Calculated properties

| crystal | symmetry | case | functional | cell volume per atom [Å^3/atom] | expt. |
|---|---|---|---|---|---|
| S$_4$SnTi | P3m1 | -1.5% uniaxial strain along [11-20] | PBE+D3(BJ) | 20 | - |
| FeSb$_2$ (iron diantimonide) | Pnnm | - | vdW-DF | 22 | volume = 20.32 Å³/atom (diffraction) |